Q: What does rev-vdW-DF2 give for CsCu2I3 [Cmcm]?
A: The energy of formation is -0.63 eV/atom.

Q: What does r2SCAN+D3 give for Rb4Ge(P2S6)2 [C2/c]?
A: The volume is 26.9 Å³/atom.
In experiments on it, the volume is 27.35 Å³/atom (293 K, diffraction).

Q: What does vdW-DF2 give for InNbO4 [P2/c]?
A: The energy of formation is -2.51 eV/atom.

Q: What does MS2 give for fcc yttrium dihydride?
A: The volume is 11.6 Å³/atom.
Measurements on it find a volume of 11.71 Å³/atom (diffraction).